Computed values

Formula & Space group & System & Method & Remark & Result & lab value \\
\hline
monoclinic sulfur (S) & P21/c & - & rev-vdW-DF2 & - & mean atomic volume 23.9 A^3/atom & volume = 26.50 Å³/atom (diffraction) \\
cubic Ca2MgSO6 & Fm-3m & - & DFT-PBEsol & - & VRH Poisson's ratio 0.236; longitudinal sound speed in the polycrystalline material 8.714 km s⁻¹; transverse elastic wave velocity in the polycrystal 5.120 km s⁻¹; θD^el 788.6 K & - \\
Ba3V2O8 & R-3m & +0.5% uniaxial strain along [1-100] & DFT-PBEsol & - & median photon energy hν for optical transitions 7.424 eV; energy relative to the unstrained structure 0.057 meV/atom; uniaxial stress (+ tensile, − compressive) 0.386 GPa & - \\
LiScTi2O6 & R3 & - & HSE06+BSE & - & Eb^exc of the direct-exciton ground state 0.656 eV; excitation energy of the lowest-lying bright excitonic state 4.449 eV; refractive index at λ = 589 nm from the Bethe–Salpeter equation 2.398 & - \\
triclinic MgGe2O5 & P-1 & - & SCAN & - & theoretical smallest direct gap 3.404 eV & - \\
tetragonal AgAuZnSiS4 & I-4 & ε_biax = -1% in the (001) plane & DFT-PBEsol & - & me* 0.15 m₀ & - \\
monoclinic HfZrS2Se2 & Cm & - & rVV10 & - & mean atomic volume 24.4 A^3/atom & - \\
tetragonal Hf3NbCu4 & P4/mmm & - & DFT (LDA) & doubtful & net magnetic moment μ 0.00 μB/atom & - \\
monoclinic Cd4GeSiO8 & P2/m & ε_biax = +1.6% in the (010) plane & hybrid DFT (HSE06) & - & distance from Si to its farthest first-shell neighbor 1.906 Å & - \\
cubic barium plutonate & - & - & PBEsol+SOC & - & net magnetic moment μ 0.73 μB/atom & - \\
Ga3AlSe2S2 & P3m1 & - & DFT (LDA) & - & theoretical energy band gap 1.32 eV & - \\
tetragonal ZrTiCoSi2 & I-4m2 & - & SevenNet-l3i5 (machine-learned potential) & - & lowest Γ-point phonon frequency excluding acoustic modes (imaginary reported as negative) 113.3 cm-1 & - \\
orthorhombic Br3F & Cmc21 & - & optPBE-vdW & - & hole eff. mass (directional harmonic avg.) 2.608 m₀ & - \\
Ti5Fe4Rh & P4/mmm & - & DFT-PBEsol & - & net magnetic moment μ 0.03 μB/atom & - \\
AgAlSiTe2Se2 & C2 & C2 order with 100% unlike pairs & hybrid DFT (HSE06) & - & mean atomic volume 28.0 A^3/atom & - \\
monoclinic CsKLiSb & P21/m & at the lattice parameters of CsRbLiSb & DD-r2SCANH & - & theoretical energy band gap 1.97 eV & - \\